Simulation summary

PBE predicts that ordered Cd0.5Zn0.5Se (space group R3m) (remark: without LO-TO splitting) has a top zone-centre optical mode of 199 cm-1. PBEsol predicts that TaTiNbN3 (space group I4mm) (remark: without LO-TO splitting) has a top zone-centre optical mode of 618 cm-1. PET-OMAD-S (machine-learned potential) gives alpha-Zr (space group P6_3/mmc) (under an applied pressure of 4 GPa) (remark: without LO-TO splitting) a top zone-centre optical mode of 178 cm-1. PBEsol predicts that delafossite CuInO2 (under an applied pressure of 3 GPa) (remark: without LO-TO splitting) has a top zone-centre optical mode of 679 cm-1. In experiments on CuInO2 (3-layer polytype, R-3m) at ambient pressure, the highest zone-centre phonon is 678 cm⁻¹ (powder, Raman).